Crystal, Symmetry, System, Functional, Remark, Result, expt.
InTi3Bi5, P6/mmm, -, M06-SX, -, computed energy gap 0.00 eV, -
Ti4MoGeSi2, No. 44, "biaxial ε∥ = +1.2%, (001) plane", OFR2, -, electronic density of states near the Fermi level (within about 0.2 eV) 0.611 states/eV per atom, -
CuMoO4 (copper molybdate), No. 15, -, rVV10, -, bulk elastic modulus 65 GPa, "CuMoO4 (α, P-1): bulk modulus = 67 GPa (powder, second-order Birch-Murnaghan fit, B0' fixed at 4, high-pressure XRD)"
SrCaSiO4 (calcium strontium orthosilicate), No. 63, -, DD-r2SCANH, -, computed energy gap 7.17 eV, -
NiAu5Ag2, No. 139, -, SevenNet-0 (machine-learned potential), -, modulus of rigidity (Hill average) 7.99 GPa; Hill-averaged Young's modulus 23.47 GPa; elastic stiffness coefficient c11 133.4 GPa; elastic stiffness coefficient c12 116.7 GPa; elastic stiffness coefficient c13 115.5 GPa; elastic stiffness coefficient c33 151.6 GPa, -
TaRhCoPt, Pmmm, +1% uniaxial strain along [001], PBEsol+DMFT, -, computed energy gap 0.00 eV, -
ZnWO4, P2/c, -, HSE06, -, V/N 11.1 A^3/atom, "volume = 11.07 Å³/atom (293 K, diffraction)"
Pd6Se, No. 166, -, LDA, doubtful: it includes the strain energy of another functional's geometry, formation energy 0.00 eV per atom, -
NaIrS2, No. 164, -, LDA, -, directionally averaged hole effective mass (harmonic mean) 0.858 m₀; modulus of rigidity (Hill average) 43.09 GPa; Hill-averaged Young's modulus 110.3 GPa; elastic stiffness coefficient c11 188.9 GPa; elastic stiffness coefficient c12 67.27 GPa, -
BaSrZr2O6, R3m, at 10 GPa, HSE06, doubtful: the cell's symmetry or starting geometry may have kept it from a lower structure, computed energy gap 4.95 eV, -
Zn2HgSe2Te, Cm, -, optPBE-vdW, -, V/N 28.1 A^3/atom, -
rhombohedral silver fulminate (AgNCO), -, -, HSE06+D3(BJ), -, computed smallest direct gap 4.340 eV, -
Mg3Cd2ZnTe6, No. 156, -, GGA-PBEsol, -, bulk elastic modulus 39 GPa, -
Mg2Ga, No. 12, -, r²SCAN, -, formation energy -0.07 eV per atom, "Mg2Ga (P-62c): formation enthalpy = -27.2 kJ/mol, or -0.0941 eV/atom (derived from measured fusion and liquid mixing enthalpies, fusion and mixing calorimetry)"
Zr3TiIn2C2, P3m1, -, GGA-PBEsol, -, bulk elastic modulus 130 GPa, -
ordered Hf0.5ZrTi0.5N, No. 38, -, mBEEF, -, reflectance at 589 nm 47.57 %; refractive index at 589 nm 3.181; optical constant k at λ = 589 nm 2.605; refractive index at 193 nm 1.999; optical constant k at λ = 193 nm 1.958, -
Ti5Cu6Al, No. 71, "biaxial ε∥ = +0.8%, (010) plane", r²SCAN, -, longest Ti bond length in the first coordination shell 3.194 Å; lattice strain Δd/d0 of the (010) planes -1.040 %, -
VFe2C, No. 33, -0.75% [100] uniaxial strain, GGA-PBEsol, -, net spin moment 0.28 μB per atom, -
MnSO4, Cmcm, -, r²SCAN, -, V/N 12.0 A^3/atom, volume = 12.09 Å³/atom (diffraction)
FeCoPd6, No. 123, "biaxial ε∥ = -1.5%, (001) plane", HSE03, -, net spin moment 0.98 μB per atom, -
Cd2OSe, No. 122, P = 4 GPa, revM06, -, computed energy gap 2.39 eV, -
PdNi4Ag, No. 216, -, SevenNet-l3i5 (machine-learned potential), without LO-TO splitting, top zone-centre optical mode 360 cm^-1, -
Sr2CoGa2O6, No. 12, -, PBEsol+SOC, -, net spin moment 0.27 μB per atom, -
Na2H16SO12, No. 2, "biaxial ε∥ = +2.25%, (001) plane", HSE06+D3, -, unit-cell edge length a 8.057 Å; lattice constant b 8.251 Å; lattice parameter c 8.060 Å; theoretical density 1.784 g/cm^3; ⟨dNN⟩ 1.145 Å; minimum first-shell distance around Na 2.351 Å, -
Co3Cu7, Cm, on the lattice of Rh3Cu7, HSE06, -, electronic density of states near the Fermi level (within about 0.2 eV) 0.277 states/eV per atom; spin polarization near EF -15.75 %; maximum atom-resolved spin moment 2.204 μ_B, -
ZnInGaSnN4, No. 6, -, HSE06, -, computed energy gap 0.63 eV, -
AuS, Fm-3m, -, LDA, doubtful, relative energy E_rel (reference: P21/c structure) 83.22 meV atom⁻¹, -
Ti3Se4, C2/m, at 4 GPa, TM, doubtful, maximum atom-resolved spin moment 0.188 μ_B, -
B2 PdCu, -, -, GGA-PBEsol, -, elastic stiffness coefficient c44 105.7 GPa; Voigt-Reuss-Hill Poisson ratio ν_VRH 0.368, -
SiO2 (silica), No. 14, "biaxial ε∥ = -2.25%, (100) plane", r²SCAN, -, directionally averaged hole effective mass (harmonic mean) 2.617 m₀; energy difference ΔE with respect to the unstrained lattice 1.906 meV atom⁻¹; mean in-plane stress (negative in compression) -0.928 GPa, -
ordered Nb3As0.75P0.25, No. 202, -, GGA-PBEsol, -, V/N 16.2 A^3/atom, -
ordered Mg0.2Cd0.4Zn0.4O, No. 1, "biaxial ε∥ = -3%, (001) plane", r²SCAN, -, unit-cell edge length a 3.246 Å; lattice constant b 4.894 Å; lattice parameter c 8.822 Å; theoretical density 5.753 g/cm^3; ⟨dNN⟩ 2.001 Å; minimum first-shell distance around Zn 1.940 Å, -